We ran DFT-PBEsol on orthorhombic ScTaB2 (Pmn21) and found that its N(E) within ~0.2 eV of EF is 0.514 states/eV per atom.

When monoclinic ordered SnSi1.5Ge1.5C(010) (Cm) (3.8 Å thin film) is calculated with DFT-r2SCAN, the electron affinity (EA) is 4.02 eV.

We ran DFT-PBE on rhombohedral TiIn3O6 (R3) and found that its density is 6.336 g/cm³, its nearest-neighbor distance averaged over all atoms is 2.076 Å, its lattice constant a is 5.515 Å, its c-axis length is 14.57 Å, its average nearest-neighbor distance around Ti (CN = 6) is 2.047 Å and its average nearest-neighbor distance around In (CN = 6) is 2.260 Å.

We ran DFT-PBE on the (11-20) surface of HfMoN2 (P-6m2) (5.5 Å film) and found that its N(E) within ~0.2 eV of EF is 0.256 states/eV per atom.

We ran PBEsol+D3(BJ) on an atomically thin sheet of monoclinic Sn3S5Se (Cm) (layer count 2) (remark: doubtful) and found that its electron affinity (EA) is 5.08 eV.

We ran revPBE on tetragonal ZrTiCoSi2 (I-4m2) and found that its N(E) within ~0.2 eV of EF is 0.869 states/eV per atom, its spin polarisation in the vicinity of the Fermi level is 39.68 % and its highest spin magnetic moment among all atomic sites is 0.709 μB.

We ran DFT-PBE on hexagonal ZrMoN2 (P-6m2) and found that its N(E) within ~0.2 eV of EF is 0.523 states/eV per atom.

We ran GLLB-SC on an atomically thin sheet of monoclinic WSSe (C2/m) (1L) and found that its computed band gap Eg is 2.32 eV. As measured, WSSe (P3m1) has an optical gap of 1.9 eV (film, 1 layer, 0 K, photoluminescence).

We ran DFT-PBE on a neutral O-site vacancy (V_O) in rhombohedral ZnLa2TiO6 (R-3) (30-atom simulation cell) and found that its mean radial shift ⟨Δr⟩ of the defect's first neighbours (negative if inward) is -0.175 Å and its maximum host-atom displacement Δr_max is 0.652 Å.

When orthorhombic RbKS3(100) (Cmc21) (14.7 Å thin film) is calculated with SCAN, the electron affinity (EA) is 3.12 eV.

When N incorporated on the C sublattice (N_C) in cubic TaC (F-43m) (1 out of 16) is calculated with DFT-PBE, the lattice constant a is 4.823 Å, the average bond length at the dopant site (4 nearest neighbors) is 2.080 Å and the volume change per atom is -0.380 %.

When the (10-10) surface of ZnGeN2 (R-3m) (5.1 Å film) is calculated with HSE06+D3(BJ), the electron work function is 5.74 eV.

When monoclinic CoNiSi2 (P21) is calculated with DFT-PBEsol, the computed band gap Eg is 0.00 eV.

When Mn incorporated on the Ag sublattice (Mn_Ag) in cubic pyrochlore AgSbO3 (1 out of 8) is calculated with LDA+U (remark: doubtful: the moment doesn't fit the electron count, so bands are partly filled on this k-mesh), the total spin magnetic moment of the cell is 5.049 μB and the highest spin magnetic moment among all atomic sites is 4.780 μB.

When a neutral In-site vacancy (V_In) in trigonal ordered Al0.5In0.5CuO2 (P-3m1) (32-atom simulation cell) is calculated with PBE0+D3(BJ)-ATM, the computed largest gap near EF is 1.117 eV, the computed gap between the highest occupied and lowest unoccupied levels is 0.000 eV, the total spin magnetic moment of the cell is 3 μB and the highest spin magnetic moment among all atomic sites is 0.292 μB.

We ran DFT-PBE on the (11-20) surface of WSiC2 (P63mc) (4.6 Å film) and found that its electron work function is 4.72 eV.

When rhombohedral ordered AlP0.5As0.5(11-20) (R3m) (11.8 Å thin film) is calculated with HSEsol, the ionization potential (IP) is 6.01 eV.

When a (10-10)-oriented slab of GaAs (~10 Å thick, outermost As replaced by N) is calculated with DFT-PBEsol, the ionization potential (IP) is 4.85 eV.

We ran DFT-PBE on trigonal InGaAlP3(11-20) (P3m1) (5.9 Å thin film) and found that its computed minimum direct energy gap is 0.679 eV.

We ran WC on the (11-20) surface of InAlSb2 (P3m1) (8.9 Å film) (remark: doubtful: it includes the strain energy of another functional's geometry) and found that its γ_surf is 0.44 J/m².

When an atomically thin sheet of monoclinic V2PAsS6 (Cm) (layer count 2) is calculated with PBE+D3(BJ), the nearest-neighbor distance averaged over all atoms is 2.228 Å, the z_max − z_min of the atomic positions is 9.283 Å and the average interlayer spacing is 6.097 Å.

When As substituting for Te (site 1 of 4) in Sb4SeSTe4 (P1) (1 in 12) is calculated with DFT-r2SCAN, the lattice constant a is 4.178 Å, the lattice parameter b is 7.308 Å, the c-axis length is 10.71 Å, the average bond length at the dopant site (3 nearest neighbors) is 2.748 Å and the volume change per atom is -2.647 %.

We ran MACE-MPA-0+D3(BJ) (machine-learned potential) on rhombohedral ScAl2InO6 (R3) and found that its volume per atom is 10.4 Å³/atom.

We ran DFT (LDA) on a neutral S vacancy (next to 3 Ti) in TiSnS4 (P-3m1) (under -1.2% of biaxial strain in the (0001) plane, 24-atom cell) (remark: doubtful: the moment doesn't fit the electron count, so bands are partly filled on this k-mesh) and found that its total spin magnetic moment of the cell is 1.099 μB and its highest spin magnetic moment among all atomic sites is 0.387 μB.

We ran MACE-MPA-0 (machine-learned potential) on trigonal TaSi3C2Ge2 (P3m1) and found that its E_form is 0.23 eV/atom.

When a (010)-oriented surface of příbramite (CuSbSe2) (4.0 Å thin film) is calculated with PET-MAD-S 1.6 (machine-learned potential), the γ_surf is 0.20 J/m².

When L12-ordered Au3Ag is calculated with EAM (force field), the volume per atom is 16.8 Å³/atom.

We ran DFT-PBE on neutral interstitial O (O_i) in hexagonal AgCuAl2O4 (P-6m2) (pure-element reservoirs, 32-atom supercell) and found that its formation energy is 0.72 eV.

When orthorhombic ordered TiNiGe0.5Si0.5(100) (Pmn21) (5.5 Å thin film) is calculated with MACE-MPA-0 (machine-learned potential), the γ_surf is 2.21 J/m².

We ran LAK on Al substituting for Si (site 2 of 2) in Ge3Si3N8 (C2) (1 in 6) and found that its computed largest gap near EF is 3.694 eV and its computed gap between the highest occupied and lowest unoccupied levels is 0.000 eV.

We ran DFT-r2SCAN on monoclinic Cd2V2O7 (C2/m) and found that its volume per atom is 14.1 Å³/atom. In experiments on Cd2V2O7 (P-1), the volume is 12.79 Å³/atom (296 K, diffraction).

We ran DFT-r2SCAN on Bi incorporated on the Ge sublattice (Bi_Ge) in A15 Nb3Ge (12.5% Bi doping) (remark: doubtful) and found that its N(E) within ~0.4 eV of EF is 0.909 states/eV per atom.